We ran DFT-LDA on BiLi2N4Ta in No. 12 and found that its atomic volume is 11 A^3/atom.
Experiment gives K2CO3 (P21/c) a volume of 15.71 Å³/atom (diffraction). We ran PET-MAD-S 1.6 (machine-learned potential) on K2CO3 in P21/c and found that its atomic volume is 16 A^3/atom.
When C2MoTi in No. 156 is calculated with GGA-PBEsol, the atomic volume is 12 A^3/atom.
When BaO6PbTi2 in No. 107 ((001) plane strained biaxially by +0.8%) is calculated with GGA-PBEsol, the atomic volume is 13 A^3/atom.